DFT results

[r²SCAN+U] zircon-type YCrO4: theoretical direct gap Eg^dir = 0.62 eV
[GGA-PBE] monoclinic Na3YBr6: incompressibility = 14 GPa
[r²SCAN] rhombohedral TiNbC2 in R-3m, (01-18) face: WF = 3.76 eV
[r²SCAN+rVV10] trigonal PbB2O3F2 in P3: calculated density = 6.58 g/cm3, formation energy with respect to competing phases = 66 meV/atom, cohesive energy (E_coh) = 5.83 eV per atom
[r²SCAN+rVV10] Pd3SeS3Cl2 in Cm: formation energy with respect to competing phases = 33 meV/atom
[PBEsol+DMFT at 600 K with a fixed double counting, paramagnetic] rhombohedral Ti2Co4CdSn in R-3m, double counting: fixed, kelvin: 600: band gap of the paramagnetic state from DMFT = 0.0 eV, ratio of the DMFT effective mass to the band mass = 1.8, DMFT-calculated electronic heat capacity coefficient per f.u. = 51.6 mJ/(mol K²), largest long-lived local moment along one axis in paramagnetic DMFT = 0.5 Bohr magnetons, largest DMFT instantaneous local moment m_inst along the spin quantisation axis = 1.61 Bohr magnetons
[GGA-PBEsol] monoclinic LaH(CN2) in P2_1/m: enthalpy of formation = -0.79 eV per atom
[r²SCAN] epsilon-Cu3Sn in Pmmn, spin polarization neglected: cell volume per atom = 14.0 Å³/atom; vs expt.: Cu3Sn (Pmmn): volume 14.05 Å³/atom (diffraction)
[LDA] hexagonal TbRhBi in P6_3mc, compare: structure (remark: 4f levels left out): LDA-calculated energy gap = 0.00 eV
[r²SCAN] orthorhombic NiSbAs in Pmn2_1: calculated density = 7.61 g/cm3, formation energy with respect to competing phases = 11 meV/atom, cohesive energy (E_coh) = 3.58 eV per atom, DOS(EF) = 0.43 per eV per atom
[r²SCAN] tetragonal LaCrOSe in P4/nmm: net spin moment = 0.00 μB per atom
[HSE] monoclinic Ba(BF4)2 in C2/m: theoretical direct gap Eg^dir = 10.64 eV
[r²SCAN] tetragonal VReMn in I4mm: enthalpy of formation = -0.17 eV per atom
[r²SCAN] orthorhombic Y6Co2Sn in Immm: calculated density = 5.51 g/cm3, formation energy with respect to competing phases = 32 meV/atom, cohesive energy (E_coh) = 4.44 eV per atom, DOS(EF) = 0.54 per eV per atom
[r²SCAN+rVV10] trigonal InSn2GeTe in P-3m1: cell volume per atom = 32.6 Å³/atom
[an optimally tuned hybrid (PBE-based)] cristobalite-like BPO4: theoretical Eg^dir − Eg (optimally tuned hybrid) = 0.25 eV, short-range HFX fraction αSR (tuned) = 37.7 %, Wannier spread Ω of the orbital used for tuning = 1.27 Å²
[r²SCAN+U] monoclinic Fe5F14 in C2: calculated density = 3.29 g/cm3, formation energy with respect to competing phases = 42 meV/atom
[a test of r²SCAN+U's magnetic order (no splitting calculated)] triclinic CoFeVO5 in P-1: average altermagnetic splitting ⟨ΔE⟩ from HSE06 = 0.000 eV
[r²SCAN+rVV10] monoclinic VSI in P2_1/m: cell volume per atom = 25.6 Å³/atom
[HSE] rhombohedral ScAlSe3 in R3m: theoretical direct gap Eg^dir = 2.16 eV
[GGA-PBE] orthorhombic WBeB in Pnma: net spin moment = 0.00 μB per atom
[a study of an altermagnet's splitting in HSE06 (with r²SCAN+U's k-mesh correction)] FeNbO4 in I41md (remark: from a coarse k-mesh): average altermagnetic splitting ⟨ΔE⟩ from HSE06 = 0.111 eV
[r²SCAN] orthorhombic NbTcAl in Cmcm: net spin moment = 0.00 μB per atom
[r²SCAN] LaRuRh2Ge2 in Cmmm: cell volume per atom = 17.5 Å³/atom
[r²SCAN+U] tetragonal CoTa2O6 in P4_2/mnm: net spin moment = 0.00 μB per atom
[HSE] Cs2Na2SiSe4 in Ibam: theoretical energy band gap = 3.15 eV
[r²SCAN+U] monoclinic V2B2O5 in P2_1: net spin moment = 0.00 μB per atom
[r²SCAN] monoclinic SiBN2H in P2_1: calculated density = 1.86 g/cm3, formation energy with respect to competing phases = 66 meV/atom, cohesive energy (E_coh) = 5.49 eV per atom
[r²SCAN+rVV10] triclinic Si2O3(OH)2·3H2O in P1: enthalpy of formation = -1.70 eV per atom; vs expt.: H4SiO4 (phase not stated): formation enthalpy -1481.1 kJ/mol (298 K)
[DD-RSH-CAM with spin-orbit coupling] GaGeTe in R-3m: theoretical Eg^dir − Eg (DD-RSH-CAM) = 0.00 eV
[r²SCAN+rVV10] rhombohedral Pb2LaF7 in R-3m: calculated density = 7.26 g/cm3, formation energy with respect to competing phases = 37 meV/atom, cohesive energy (E_coh) = 5.01 eV per atom
[HSE] orthorhombic K2Ag2SiTe4 in Ibam: theoretical direct gap Eg^dir = 1.55 eV